[HSE06] α-Ta₂C, (11-20) biaxial strain, ε = -0.8%: volume per atom = 14 Å³ per atom; vs observed: unstrained Ta2C (P-3m1): volume 13.77 Å³/atom (293 K, diffraction)
[r2SCAN+rVV10] Sc2Ni2Ge (Immm): volume per atom = 15 Å³ per atom
[PBEsol] Li2PbBr4 (C2/m): reciprocal of the direction-averaged inverse hole effective mass = 0.865 mₑ, isotropic shear modulus μ (Hill approximation) = 4.20 GPa, polycrystalline Young's modulus (Hill) = 10.82 GPa, ν_H = 0.288, polycrystalline P-wave velocity = 1.792 km s⁻¹
[revM11] In₆P₅Sb (P3m1, #156): theoretical E_g = 4.1 eV; vs observed: In6P5Sb (alloy, F-43m): band gap 1.03 eV (film, 10 K, fit to optical absorption spectrum)